- trigonal Ga₅InAs₆ [P3m1]: DFT-r2SCAN transverse sound velocity vt of the polycrystalline aggregate 2.833 km s⁻¹, Debye temperature from elastic constants 325.8 K
- monoclinic ScInSi₂O₇ [C2]: DFT-PBE transverse sound velocity vt of the polycrystalline aggregate 3.993 km s⁻¹, Debye temperature from elastic constants 579.3 K
- InGa2PAs2 [Imm2]: DFT-PBE transverse sound velocity vt of the polycrystalline aggregate 2.749 km s⁻¹, Debye temperature from elastic constants 312.6 K
- trigonal MgNiO₂ [P3̄m1]: MACE-MPA-0 (machine-learned potential) transverse sound velocity vt of the polycrystalline aggregate 4.627 km s⁻¹, Debye temperature from elastic constants 716.9 K
- ZnIn2Se4 [Aem2]: PET-OMAD-S+D3(BJ) (machine-learned potential) transverse sound velocity vt of the polycrystalline aggregate 1.925 km s⁻¹, Debye temperature from elastic constants 217.9 K
- InAlPAs [P3m1]: DFT-PBEsol transverse sound velocity vt of the polycrystalline aggregate 2.804 km s⁻¹, Debye temperature from elastic constants 322.6 K
- InGaAlSb3 [Cm]: DFT-PBEsol transverse sound velocity vt of the polycrystalline aggregate 2.259 km s⁻¹, Debye temperature from elastic constants 239.2 K
- tetragonal FeF₂ [P4₂/mnm]: DFT-r2SCAN transverse sound velocity vt of the polycrystalline aggregate 2.831 km s⁻¹, Debye temperature from elastic constants 414.7 K; vs lab value: Debye temperature 298 K
- orthorhombic Li₂Ba₂PAs [Pmm2]: DFT-PBE transverse sound velocity vt of the polycrystalline aggregate 2.400 km s⁻¹, Debye temperature from elastic constants 265.1 K
- orthorhombic Ag₂InGaTe₄ [Ama2]: PET-OMat-S (machine-learned potential) transverse sound velocity vt of the polycrystalline aggregate 1.439 km s⁻¹, Debye temperature from elastic constants 149.2 K
- fcc Al: DFT-PBE transverse sound velocity vt of the polycrystalline aggregate 3.162 km s⁻¹, Debye temperature from elastic constants 416.4 K; vs lab value: transverse speed of sound 3.1 km/s (273 K), Debye temperature 428 K (compiled low-temperature limit)
- orthorhombic CdBe₃SeTe₃ [Pmm2]: DFT-PBEsol transverse sound velocity vt of the polycrystalline aggregate 2.434 km s⁻¹, Debye temperature from elastic constants 281.9 K
- cubic Sn₃N₄ [I4̄3d]: SevenNet-l3i5 (machine-learned potential) transverse sound velocity vt of the polycrystalline aggregate 2.686 km s⁻¹, Debye temperature from elastic constants 356.4 K
- ZnCdV2O7 [C2/m], C2 order with 67% unlike pairs: PET-OMAD-S (machine-learned potential) transverse sound velocity vt of the polycrystalline aggregate 2.250 km s⁻¹, Debye temperature from elastic constants 322.7 K
- PtS2 [Pa-3]: r2SCAN+D3(BJ) transverse sound velocity vt of the polycrystalline aggregate 2.509 km s⁻¹, Debye temperature from elastic constants 328.9 K
- orthorhombic PbCaZr₂O₆ [Cmmm]: DFT-PBE transverse sound velocity vt of the polycrystalline aggregate 3.621 km s⁻¹, Debye temperature from elastic constants 497.8 K
- cubic CsMnH₃ [Pm3̄m]: DFT-PBEsol transverse sound velocity vt of the polycrystalline aggregate 2.583 km s⁻¹, Debye temperature from elastic constants 353.1 K
- B5P3As2 [R3m]: GFN1-xTB (tight binding) transverse sound velocity vt of the polycrystalline aggregate 5.778 km s⁻¹, Debye temperature from elastic constants 818.5 K
- monoclinic ordered Hf₀.₅Zr₀.₅O₂ [P2₁/c]: DFT-PBEsol transverse sound velocity vt of the polycrystalline aggregate 3.669 km s⁻¹, Debye temperature from elastic constants 524.5 K
- orthorhombic ordered Sc₀.₅In₀.₅N [Imma]: DFT-PBE transverse sound velocity vt of the polycrystalline aggregate 4.084 km s⁻¹, Debye temperature from elastic constants 585.3 K
- wurtzite BeSe: DFT-PBEsol transverse sound velocity vt of the polycrystalline aggregate 3.500 km s⁻¹, Debye temperature from elastic constants 449.3 K
- trigonal ScInAlN₃ [P3m1], P3m1 configuration, 25% heteroatomic pairs: PET-OMAD-S (machine-learned potential) transverse sound velocity vt of the polycrystalline aggregate 4.557 km s⁻¹, Debye temperature from elastic constants 684.0 K
- R8 Ge: PET-MAD-S 1.6 (machine-learned potential) transverse sound velocity vt of the polycrystalline aggregate 2.715 km s⁻¹, Debye temperature from elastic constants 324.1 K; vs lab value: Ge (3-layer polytype, Fd-3m): Debye temperature 360 K (calorimetric, fitted where Cm = half of 3R); Ge (Fd-3m): transverse speed of sound 3.1 km/s (293 K)
- orthorhombic CuAl₃ [Cmmm]: DFT-PBE transverse sound velocity vt of the polycrystalline aggregate 3.181 km s⁻¹, Debye temperature from elastic constants 427.9 K
- KMgHBr2 [Pmmm]: DFT (LDA) transverse sound velocity vt of the polycrystalline aggregate 2.407 km s⁻¹, Debye temperature from elastic constants 284.7 K
- orthorhombic Cu₂HgSiTe₄ [Aem2]: PET-OMat-S+D3(BJ) (machine-learned potential) transverse sound velocity vt of the polycrystalline aggregate 1.701 km s⁻¹, Debye temperature from elastic constants 188.5 K
- trigonal InGa₂Al₃P₆ [P31m]: r2SCAN+D3(BJ) transverse sound velocity vt of the polycrystalline aggregate 3.777 km s⁻¹, Debye temperature from elastic constants 453.6 K
- orthorhombic VTiSi₂ [Pmmm]: DFT-PBE transverse sound velocity vt of the polycrystalline aggregate 3.466 km s⁻¹, Debye temperature from elastic constants 482.4 K
- monoclinic HfMo₂Cr [P2/m]: DFT-PBEsol transverse sound velocity vt of the polycrystalline aggregate 2.579 km s⁻¹, Debye temperature from elastic constants 345.9 K
- R8 Si: EDIP (force field) (remark: doubtful: it relaxed to a cell whose proportions differ from the given one's by over 8%) transverse sound velocity vt of the polycrystalline aggregate 2.216 km s⁻¹, Debye temperature from elastic constants 283.9 K; vs lab value: Si (Fd-3m): transverse speed of sound 5.84 km/s; Si (diamond, Fd-3m): Debye temperature 658 K (below 4 K)
- NaCl-type CuCl: DFT-PBEsol transverse sound velocity vt of the polycrystalline aggregate 1.394 km s⁻¹, Debye temperature from elastic constants 188.7 K; vs lab value: CuCl (F-43m): Debye temperature 179 K; CuCl (zincblende, F-43m): transverse speed of sound 1.456 km/s (Hill average from single-crystal stiffnesses, ultrasonic pulse)
- monoclinic KBiHf₂O₆ [C2/m]: DFT-PBE transverse sound velocity vt of the polycrystalline aggregate 2.348 km s⁻¹, Debye temperature from elastic constants 295.1 K